Calculated properties

GaLaOSe2 in No. 29, neutral lithium interstitial (Li_i), 40-atom cell, μi = μi(pure element); DFT-PBEsol; ΔEf -0.47 eV
La5Sn2Ge in Pbam; DFT (r2SCAN); atomic volume 33.5 A^3/atom
KLi2LuSb2 in P-3m1; rMS-RPBEl (remark: doubtful: it includes the strain energy of another functional's geometry); ΔEf -0.70 eV per atom
Al2CuPt2Ti in No. 10, (110) facet, 7.5 Å thick; DFT-PBEsol; surface energy σ 1.33 J m⁻²
Au4LaBa in No. 119, zinc atom occupying a gold lattice site (ZnAu) (site 1 of 2), substituted fraction x = 1/20; BEEF-vdW (remark: doubtful: it includes the strain energy of another functional's geometry); energy of substitution 0.26 eV
AgPt2 in No. 139, palladium atom occupying a platinum lattice site (PdPt), substituted fraction x = 1/18; optPBE-vdW; near-Fermi-level density of states (DOS, window half-width ≈ 0.4 eV) 1.107 states/eV per atom
AlZn2Sc2 in No. 127, (100) facet, 13.4 Å thick; DFT (r2SCAN); surface energy σ 1.54 J m⁻²
Zn2Cd4STe5 in No. 1, gallium atom occupying a zinc lattice site (GaZn) (site 1 of 2), substituted fraction x = 1/6; PET-MAD-S 1.6 (machine-learned potential); energy of substitution 0.63 eV
YZnIn2 in P4/mmm; DFT (LDA); near-Fermi-level density of states (DOS, window half-width ≈ 0.4 eV) 0.384 states/eV per atom
Sn3GeSe4 in No. 13, (010) facet, 16.6 Å thick; rMS-RPBEl; calculated minimum direct band gap 0.404 eV
ZrSe2 in No. 186, atomically thin sheet, N = 2 layers; r2SCAN+rVV10 (remark: doubtful); VBM depth below vacuum 6.00 eV [measured: ZrSe2 (P-3m1): ionisation energy = 6.12 eV (single crystal, (001) face, photoemission)]
Sc8Si in No. 139; DFT-PBEsol; calculated band gap 0.00 eV
RbAgHgSe2 in C2/m, Cd substituting for Ag, 1 in 6; DFT-PBEsol; energy of substitution -0.24 eV
InGa3Sb4 in Pmm2, neutral Ga-on-Sb antisite (next to 4 Ga), 32-atom cell, from the pure elements; DFT (r2SCAN); ΔEf 1.39 eV
kusachiite (CuBi2O4), platinum atom occupying a copper lattice site (PtCu), substituted fraction x = 1/4; DFT-PBEsol (remark: not the ground state); near-Fermi-level density of states (DOS, window half-width ≈ 0.4 eV) 0.169 states/eV per atom; spin polarisation in the vicinity of the Fermi level 25.02 %; total spin magnetic moment of the cell 2.929 μ_B; maximum site-projected spin moment 0.544 μ_B
V in No. 229; DFT-PBEsol; near-Fermi-level density of states (DOS, window half-width ≈ 0.4 eV) 1.638 states/eV per atom